DFT results

* FeCo (R3̄m): optB88-vdW formation energy 0.07 eV/atom
* rock-salt ScS (Fm-3m): PBE formation energy -1.87 eV/atom; vs experiment: formation enthalpy -413 kJ/mol (powder, 298 K, mass-loss Knudsen effusion)